DFT results

ZnPdMg2 (P4/mmm), -3% axial strain along [110] at fixed cross-section / PBE / lowest optical phonon at the zone centre (negative if imaginary) 125.7 cm⁻¹
HgTe (F-43m) / PBE / bulk modulus 35 GPa [lab value: bulk modulus 42.3 GPa]
GaInO3 (Cm), +3.6% biaxial strain parallel to (001), zero out-of-plane strain / PBEsol / electron effective mass 0.16 m_e
hexagonal nickel(II) telluride / PW91 / density of states within about 0.2 eV of the Fermi level 0.593 states/eV per atom / mean Fermi velocity 4.940 10⁵ m/s
AlAgSeS (I212121) / vdW-DF-cx / electron effective mass 0.18 m_e
TiSSe (P-6m2), P-6m2 ordering, 0% unlike pairs / PBE+D3(BJ) / volume 19.6 Å³/atom
Y2MnCoO6 (P-6m2), +2% biaxial strain in the (11-20) plane, other dimensions held / PBEsol (remark: not the ground state) / calculated band gap 0.00 eV
cubic elpasolite VKRb2F6 / LAK / magnetic moment 0.20 μB/atom
AlInCu2O4 (Imm2), (100) in-plane biaxial strain of -0.5% / PBE / volume 12.2 Å³/atom
In3NPAs (P3m1) / PBE / volume 24.2 Å³/atom
alpha-silicon nitride / PBEsol / calculated smallest direct gap 4.614 eV [lab value: optical gap 5.6 eV (powder, diffuse reflectance edge)]
AlGa3As4 (P3m1), +1.5% [0001] uniaxial strain / PBEsol / energy relative to the unstrained cell 2.182 meV/atom / uniaxial stress, positive in tension 2.038 GPa
HfZrO4 (Pmmn), -1% uniaxial strain along [100] / LDA / longest distance from Zr to its first shell of neighbours 2.332 Å / mean transverse strain 0.340 %
Al4PAs3 (Pmm2) / PBEsol / electron effective mass 0.30 m_e
PdBi2MnO6 (C2/c) / PBE+U / largest spin moment on one atom 4.420 μB
titanium dioxide-II, +0.5% [001] uniaxial strain / LDA (remark: doubtful) / electron effective mass 1.85 m_e [lab value: unstrained TiO2 (anatase, I41/amd): electron mass 1 m_e (approximate)]
SiSn (Pmma), +1.5% biaxial strain in the (001) plane / PET-MAD-S 1.6 (machine-learned potential) / energy relative to the unstrained cell 3.530 meV/atom / mean in-plane stress, positive in tension 1.373 GPa
Cd5S2Se2Te (I-4m2), -1.5% uniaxial strain along [001] / optB88-vdW / calculated smallest direct gap 0.457 eV
gallium telluride, ultrathin sheet, both in-plane lattice constants changed by +1% / SevenNet-0+D3(BJ) (machine-learned potential) / energy relative to the unstrained cell 1.508 meV/atom / mean in-plane stress, positive in tension 0.652 N/m
Hf3NbO8 (P-4m2), +2% biaxial strain in the (001) plane / PBE / mean in-plane stress, positive in tension 10.52 GPa
GaAlIn2O6 (R3), -3% biaxial strain parallel to (0001), zero out-of-plane strain / SevenNet-0 (machine-learned potential) / energy relative to the unstrained cell 29.40 meV/atom / mean in-plane stress, positive in tension -15.22 GPa
HfTiN (Pmn21), +2.4% biaxial strain in the (010) plane / PBEsol / volume 13.8 Å³/atom
In3AlAs4 (P-43m), cell parameters taken from AlIn3P4 / r2SCANh / calculated smallest direct gap 1.736 eV
MgCd2Te3 (I-4m2) / PBE / formation energy -0.59 eV/atom